We ran HSE on Bi2SbTe4 [Imma] and found that its V/N is 34.9 A^3/atom.
As measured, DyCo3B2 (P6/mmm) has a volume of 11.02 Å³/atom (diffraction). We ran PET-OMat-S (machine-learned potential) on DyCo3B2 [P6/mmm] and found that its V/N is 10.8 A^3/atom.
When HfNb3C3Si [R3m] is calculated with r²SCAN, the mass density is 8.298 g/cc, the avg. NN distance rNN is 2.284 angstrom, the a is 3.171 angstrom, the lattice parameter c is 35.95 angstrom and the avg. 1NN shell distance (Nb site) is 2.214 angstrom.
We ran LDA on NaLiTlPO4 [I-4] and found that its theoretical direct band gap is 3.430 eV.
We ran GGA-PBEsol on Be8HfNb3 [Fmmm] and found that its heat of formation is -0.17 eV per atom.
When RuAl3 [P63/mmc] (+2% biaxial strain in the (11-20) plane) is calculated with LDA (remark: doubtful: the average over energy may be far from the value at the Fermi level itself, and can even change the other way), the electronic DOS in a window of about ±0.2 eV centered on the Fermi energy is 0.257 states/eV per atom.
We ran r²SCAN on ordered W0.5Mo2.5Al [P-4m2] and found that its heat of formation is -0.23 eV per atom.
We ran HSE on PtAl4Si [P4/mmm] and found that its theoretical band gap Eg is 0.00 eV.